DFT results

Co4N (tetracobalt nitride) (Pm-3m), FM by DFT (LDA) => theoretical band gap E_g 0.0 eV
Ta3AlC2 MAX phase, +1.5% [0001] uniaxial strain by DFT (LDA) => mean transverse normal strain -0.339 %
Nb2W2Se5Te3 (Pm) by PBE+D3(BJ) => theoretical band gap E_g 0.0 eV
L12 PdCu3 (Pm-3m), -4.5% biaxial strain in the (001) plane by PET-MAD-S 1.6 (machine-learned potential) => average volume per atom 12 Å³/atom; vs lab value: unstrained PdCu3 (Pm-3m): volume = 12.56 Å³/atom (diffraction)
LuCo4Ni (P-6m2) by MACE-MPA-0 (machine-learned potential) (remark: without LO-TO splitting) => top zone-centre optical mode 287 cm^-1
TaPbSe2 (P-6m2) by SevenNet-0 (machine-learned potential) => formation energy per atom -0.7 eV per atom
Cu3Ni3In2Sb2 (Pmm2) by DFT (r2SCAN) (remark: doubtful: the k-mesh, or the interpolation on it, may be too coarse) => DOS near E_F (about ±0.2 eV) 0.355 states/eV per atom
AlN (aluminum nitride), at the lattice parameters of GaN by DFT (PBEsol) => static dielectric constant 10; vs lab value: unstrained AlN (P63mc): static permittivity = 8.9
Ag2Mg2CO (R3m) by DFT (r2SCAN) (remark: doubtful: it includes the strain energy of another functional's geometry) => formation energy per atom -0.1 eV per atom
InBP2 (P-4m2) by PET-OMat-S (machine-learned potential) (remark: without LO-TO splitting) => top zone-centre optical mode 618 cm^-1
AlTaO4 (aluminum tantalate) (Cmc21), shear strain of +6.75% between the [001] and [010] directions by DFT (r2SCAN) (remark: doubtful) => m_e* 2.24 m0
ZrTiSiGe (Pmmm) by DFT (PBEsol) => average volume per atom 17 Å³/atom
Y2GeSiO7 (Cm) by DFT (LDA) (remark: doubtful: it includes the strain energy of another functional's geometry) => formation energy per atom -3.2 eV per atom
NaIn3 (Pm-3m) by DFT (PBEsol) => shear modulus (VRH average) 13.93 GPa, Young's modulus (Voigt–Reuss–Hill average) 36.85 GPa, second-order elastic constant C11 50.24 GPa, second-order elastic constant C12 26.81 GPa, second-order elastic constant C44 15.63 GPa, VRH Poisson's ratio 0.323
1T-niobium ditelluride (P-3m1) by DFT (PBE) => density of states at the Fermi level 0.644 states/eV per atom, ⟨v_F⟩ 4.682 10⁵ m/s
InGa2SbAs2 (P3m1) by DFT (PBE) (remark: without LO-TO splitting) => top zone-centre optical mode 234 cm^-1